Calculated properties

| Crystal | Space group | experimental value | Functional | Average volume per atom [Å3/atom] |
|---|---|---|---|---|
| L12 ZrPt₃ | Pm-3m, #221 | volume 15.88 Å³/atom (diffraction) | DFT (PBEsol) | 16 |